Computed values

Calculations on wurtzite-type ZnS with cadmium substituted on 4.17% of the cation sites (zero external stress, random alloy modelled by one Zn46Cd2S48 SQS) with LDA (remark: not checked against measurements) yield an a-axis length of 3.752 Å and a c of 6.164 Å.
With r²SCAN+rVV10, we obtain for rock-salt AlN co-doped with 2.08 at.% Li and 4.17 at.% Ti (cation basis) (zero external stress, random alloy modelled by one Al45Ti2LiN48 SQS) (remark: not checked against measurements) an a-axis length of 4.048 Å.
Calculations on perovskite BaZrO3 with 1 Mg for Zr and 1 W for Zr in 8 formula units (lowest arrangement found, stress-free, space group C2/m, pseudocubic axes a ≤ b ≤ c) with PBEsol (remark: not checked against measurements) yield a unit-cell dimension a of 4.143 Å, a b-axis lattice constant of 4.143 Å, a lattice constant c of 4.164 Å, a volume per f.u. of 71.49 Å^3, a ⟨B–X–B⟩ angle (B = octahedral cation, X = bridging anion) of 173.6 deg and a max(abs(α − 90°), abs(β − 90°), abs(γ − 90°)) of 0.1 deg.
Calculations on Ca,W-codoped polar orthorhombic Hf0.5Zr0.5O2 (Pca2₁) with 3.12% Ca and 3.12% W on the cation sites (zero external stress, random alloy modelled by one Hf15Zr15CaWO64 SQS) with r²SCAN+rVV10 (remark: not checked against measurements) yield an a-axis length of 5.255 Å, a b lattice parameter of 5.043 Å and a c of 5.070 Å.
With PBEsol, we obtain for rock-salt ZnO with 8.33% In substitution and 4.17% compensating cation vacancies (both per cation site) (zero external stress, random alloy modelled by one Zn42In4O48 SQS) (remark: not checked against measurements) an a-axis length of 4.300 Å.
With r²SCAN+rVV10, we obtain for Pca2₁ Hf0.25Zr0.75O2 with 3.12% Ba on cation sites, compensated by vacancies on 1.56% of O sites (zero external stress, random alloy modelled by one Zr24Hf7BaO63 SQS) (remark: not checked against measurements) an a-axis length of 5.282 Å, a b lattice parameter of 5.052 Å and a c of 5.101 Å.
Calculations on Y-doped layered hexagonal AlN (8.33% of cation sites, layers held flat) (in-plane lattice fixed to that of wurtzite (0001) at +3% biaxial strain, one Al44Y4N48 special quasirandom structure) with PBEsol (remark: not checked against measurements) yield an a-axis length of 3.269 Å and a c of 4.353 Å.
Calculations on GaN, layered hexagonal, buckling suppressed by constraint, cation-site dopants Mg (4.17%) and Sn (4.17%) (zero external stress, random alloy modelled by one Ga44Mg2Sn2N48 SQS) with r²SCAN+rVV10 (remark: not checked against measurements) yield an a-axis length of 3.326 Å and a c of 4.699 Å.
With r²SCAN+rVV10, we obtain for hexagonal wurtzite GaN having Ca on 18.8% of its cation sites and compensating vacancies on 6.25% of its N sites (zero external stress, random alloy modelled by one Ga39Ca9N45 SQS) (remark: not checked against measurements) an a-axis length of 3.278 Å and a c of 5.277 Å.
With PBEsol, we obtain for SrTiO3 (perovskite, 8 f.u. cell, 4 Ba in place of Sr) (one quasi-random cell, (111) film at -2% biaxial strain, space group Cc, pseudocubic axes a ≤ b ≤ c) (remark: not checked against measurements; for one orientation of the dopants) a unit-cell dimension a of 3.903 Å, a b-axis lattice constant of 3.903 Å, a lattice constant c of 3.905 Å, a volume per f.u. of 59.46 Å^3, a ⟨B–X–B⟩ angle (B = octahedral cation, X = bridging anion) of 175.3 deg and a max(abs(α − 90°), abs(β − 90°), abs(γ − 90°)) of 1.2 deg.
With LDA, we obtain for Sr-doped layered hexagonal Zn0.67Mg0.33O (4.17% of cation sites, layers held flat) (zero external stress, random alloy modelled by one Zn30Mg16Sr2O48 SQS) (remark: not checked against measurements) an a-axis length of 3.434 Å and a c of 4.349 Å.
With LDA, we obtain for a rutile TiO2 supercell (16 formula units) with 1 S substituting for O (stress-free, space group Fmm2, the ideal rutile cell's axes a ≤ b) (remark: not checked against measurements; the rutile cell can't hold a distortion that may lower it) a unit-cell dimension a of 4.600 Å, a b-axis lattice constant of 4.600 Å, a lattice constant c of 2.932 Å, a volume per f.u. of 31.01 Å^3 and a max(abs(α − 90°), abs(β − 90°), abs(γ − 90°)) of 1.5 deg.
With r²SCAN+rVV10, we obtain for layered hexagonal (held flat) AlN with Be on 16.7% of the cation sites and Ti on 16.7% of the cation sites (stress-free, one quasi-random Al32Be8Ti8N48 cell) (remark: not checked against measurements) an a-axis length of 3.260 Å and a c of 4.206 Å.
With r²SCAN, we obtain for layered hexagonal (held flat) ZnO with Cd on 25% of the cation sites (clamped to the wurtzite phase's (0001) plane at 0% biaxial strain, one quasi-random Zn36Cd12O48 cell) (remark: not checked against measurements) an a-axis length of 3.330 Å and a c of 4.995 Å.
Calculations on rock salt AlN with Ca on 6.25% of the cation sites and compensating vacancies on 2.08% of the N sites (stress-free, one quasi-random Al45Ca3N47 cell) with r²SCAN (remark: not checked against measurements) yield an a-axis length of 4.106 Å.
With r²SCAN, we obtain for Al0.75Sc0.25N, layered hexagonal, buckling suppressed by constraint, Zr dopant on 6.25% and compensating V_cation on 2.08% of cation sites (in-plane lattice fixed to that of wurtzite (0001) at +1% biaxial strain, one Al32Sc12Zr3N48 special quasirandom structure) (remark: not checked against measurements) an a-axis length of 3.311 Å and a c of 4.472 Å.
With LDA, we obtain for GaN, layered hexagonal, buckling suppressed by constraint, cation-site dopants Li (8.33%) and Ta (8.33%) (zero external stress, random alloy modelled by one Ga40Li4Ta4N48 SQS) (remark: not checked against measurements) an a-axis length of 3.309 Å and a c of 4.623 Å.
With r²SCAN, we obtain for rock salt GaN with P on 2.08% of the anion sites (Ga48PN47 supercell, cell shape and volume relaxed to zero stress) (remark: not checked against measurements) an a-axis length of 4.242 Å.
Calculations on rock-salt MgO with 1 Zr for Mg and 2 Li for Mg in 16 formula units (lowest arrangement found, stress-free, space group Cm, pseudocubic axes a ≤ b ≤ c) with PBEsol (remark: not checked against measurements) yield a unit-cell dimension a of 4.227 Å, a b-axis lattice constant of 4.238 Å, a lattice constant c of 4.244 Å and a volume per f.u. of 19.01 Å^3.
Calculations on AlN, layered hexagonal, buckling suppressed by constraint, cation-site dopants Be (12.5%) and Hf (12.5%) (zero external stress, random alloy modelled by one Al36Be6Hf6N48 SQS) with PBEsol (remark: not checked against measurements) yield an a-axis length of 3.316 Å and a c of 4.259 Å.
Calculations on TiRuP (P-62m) with PBEsol (remark: the lattice has imaginary phonons at 295 K in one or more functionals) yield a unit cell dimension a of 6.201 Å and a lattice constant c of 3.6284 Å. When it is measured, a = 6.325 Å (powder X-ray diffraction).
Calculations on zb-AlN:B,Y with B on 8.33% and Y on 8.33% of cation sites (zero external stress, random alloy modelled by one Al40B4Y4N48 SQS) with LDA (remark: not checked against measurements) yield an a-axis length of 4.351 Å.
With PBEsol, we obtain for zinc blende ZnS doped with 16.7% Ca on the cation sites (zero external stress, random alloy modelled by one Zn40Ca8S48 SQS) (remark: not checked against measurements) an a-axis length of 5.488 Å.
With LDA, we obtain for zb-GaN:Mg,Sn with Mg on 8.33% and Sn on 8.33% of cation sites (zero external stress, random alloy modelled by one Ga40Mg4Sn4N48 SQS) (remark: not checked against measurements) an a-axis length of 4.509 Å.
Calculations on TiO2:Ga (rutile, 2 Ga_Ti + 1 V_O in 8 f.u.) (lowest-energy configuration found, (110) film epitaxially strained to IrO2, space group P1, axes of the ideal rutile cell with a ≤ b) with PBEsol (remark: not checked against measurements; for one orientation of the dopants; the film keeps a shear from its dopants' order) yield a unit-cell dimension a of 4.472 Å, a b-axis lattice constant of 4.493 Å and a lattice constant c of 3.155 Å.
Calculations on polar orthorhombic (Pca21) HfO2 with Mg on 6.25% of the cation sites and Nb on 12.5% of the cation sites (stress-free, one quasi-random Hf26Nb4Mg2O64 cell) with LDA (remark: not checked against measurements) yield an a-axis length of 5.168 Å, a b lattice parameter of 4.951 Å and a c of 4.982 Å.
With r²SCAN, we obtain for tetragonal ZrAl3 (I4/mmm) (Strukturbericht D0_23) a unit cell dimension a of 3.999 Å and a lattice constant c of 17.208 Å.
Calculations on zinc blende GaN with Be on 25% of the cation sites and Hf on 25% of the cation sites (stress-free, one quasi-random Ga24Be12Hf12N48 cell) with r²SCAN (remark: not checked against measurements) yield an a-axis length of 4.496 Å.